Simulation summary

Formula & Space group & Case & experimental value & Theory & Remark & Computed smallest direct gap [eV] \\
\hline
MoSeTe & R3m & - & - & WC & - & 1.275 \\
HfO2 & - & (001) film, about 8 Å thick, with Si for the outermost Hf & - & PBEsol & - & 3.417 \\
α-germanium monosulfide & - & sheet, 1 ML & bulk GeS (Pnma): smallest direct gap = 1.6 eV (single crystal, room-temperature absorption) & PBE0@PBE & - & 3.145 \\
CuBS$_{2}$(110) surface & I$\bar{4}$2d & film 5.3 angstroms in thickness & bulk CuBS2 (I-42d): band gap = 3.61 eV (powder, UV-Vis diffuse reflectance) & revTPSS & - & 1.175 \\
Sn2Ge3S2Te3 & Cm & (010) surface, 6.2 Å film & - & PBEsol & - & 0.458 \\
h-MgO & P63/mmc & (0001) surface, 8.5 Å film & bulk MgO (Fm-3m): band gap = 7.77 eV & HSE06 & - & 4.905 \\
PbF4 & I4/mmm & sheet, 2 layers & - & PBE0@PBE & - & 5.337 \\
K6Cl5Br & P2/m & (110) surface, 7.9 Å film & - & HSE06 & - & 4.524 \\
SnPbS$_{2}$(010) surface & Amm2 & film 6.1 angstroms in thickness & - & HSE06@PBE & doubtful & 1.838 \\
w-boron nitride(11$\bar{2}$0) surface & - & film 8.9 angstroms in thickness & BN (hexagonal (h-BN), P63/mmc): smallest direct gap = 6.4 eV (film, 300 K, photocurrent spectroscopy) & HSE06@PBE & - & 5.774 \\
ordered In$_{0.5}$Al$_{0.5}$P(11$\bar{2}$0) surface & R3m & film 9.9 angstroms in thickness & In0.5Al0.5P (zincblende random alloy, F-43m): smallest direct gap = 2.6 eV (film, low-temperature optical absorption) & HSE06 & - & 2.025 \\
SnZnTe2 & R3m & sheet, 2 layers & - & rev-vdW-DF2 & - & 0.717 \\
lead monoxide & P4/nmm & sheet, layer count 4 & bulk PbO (P4/nmm): smallest direct gap = 2.84 eV (300 K, optical absorption) & HSE06@PBE & - & 2.943 \\
ordered Si$_{0.5}$Ge$_{0.5}$(11$\bar{2}$0) surface & P$\bar{3}$m1 & 4.0 Å film with H-terminated surfaces & - & PBEsol & - & 2.808 \\
chloromagnesite (magnesium dichloride) & - & sheet, layer count 4 & bulk MgCl2 (R-3m): band gap = 9.2 eV & HSE06@PBE & - & 7.085 \\
ferroelectric LN(11$\bar{2}$0) surface & - & film 7.7 angstroms in thickness & bulk LiNbO3 (R3c): smallest direct gap = 3.9 eV (single crystal, 298 K, direct transition) & PBEsol & - & 2.911 \\
ordered In$_{0.5}$Ga$_{0.5}$S(100) surface & Pmn2$_{1}$ & film 3.8 angstroms in thickness & - & HSE06@PBE & - & 2.016 \\
2H-tin(IV) sulfide & - & sheet, layer count 2 & bulk SnS2 (CdI2 type, P-3m1): smallest direct gap = 2.88 eV (single crystal, forbidden direct transitions, optical absorption) & HSE06@PBE & - & 2.630 \\
aluminum trichloride & C2/m & - & - & PBEsol+D3(BJ) & - & 5.126 \\
MgZn3O4 & Cm & (010) surface, 6.5 Å film & MgZn3O4 (alloy, P63mc): band gap = 3.83 eV (film, optical absorption) & PBE0@PBE & - & 4.338 \\
Si3N4 & - & (0001) film, about 7 Å thick, with Sb for the outermost N & - & HSE06@PBE & - & 2.430 \\
diamond-cubic germanium & - & - & - & revPBE+D3(BJ) & doubtful: the gap is so narrow that the bands may be crossed or inverted & 0.057 \\
In6P3SbAs2 & P31m & (10-10) surface, 12.8 Å film & - & PBE+D3(BJ) & - & 1.020 \\
R-Nb2O5 & C2/m & - & Nb2O5 (orthorhombic T-phase, Pbam): band gap = 3.42 eV (powder, UV-vis spectroscopy) & PBEsol & - & 2.991 \\